First-principles data

DFT-PBEsol run on ordered CdS0.5Se0.5 [P3m1] finished: theoretical minimum direct band gap = 0.564 eV
HSE03 run on wurtzite magnesium telluride, biaxially strained by +2% in the (11-20) plane finished: theoretical minimum direct band gap = 2.845 eV [measured: unstrained MgTe (β, wurtzite, P63mc): band gap 3.49 eV (direct)]
hybrid DFT (HSE06) run on Zr2SnPtS8, sheet, on the lattice of Zr2SnPtSe8 finished: theoretical minimum direct band gap = 1.764 eV
PW91 run on Sc2InN3 [P-3m1] finished: theoretical minimum direct band gap = 2.125 eV
DFT-PBEsol run on H4AsF [P63mc] finished: theoretical minimum direct band gap = 4.995 eV
HSE06@PBE run on ordered Ga0.5Al1.5O3 [R3], biaxially strained by -0.75% in the (0001) plane finished: theoretical minimum direct band gap = 7.255 eV [measured: Ga0.5Al1.5O3 (alloy, R-3c): band gap 7.88 eV (film, XPS energy-loss onset)]
PBE0@PBE run on InF3 [R-3c] finished: theoretical minimum direct band gap = 7.209 eV [measured: band gap 8.2 eV]
PBE0 run on ordered Si0.375Ge0.625 [P3m1] finished: theoretical minimum direct band gap = 1.745 eV
GFN1-xTB (tight binding) run on ordered WS1.25Se0.75 [Cm], Cm configuration, 45% heteroatomic pairs finished: theoretical minimum direct band gap = 1.811 eV
PBE+D3(BJ) run on 2H-copper indium oxide [P6_3/mmc] finished: theoretical minimum direct band gap = 0.594 eV
HSE06@PBE run on ZrSi2O6 [C222], uniaxially strained by -2% along [010] finished: theoretical minimum direct band gap = 6.974 eV
PBE+D3(BJ) run on sphalerite zinc telluride finished: theoretical minimum direct band gap = 1.315 eV [measured: band gap 2.3 eV (zincblende)]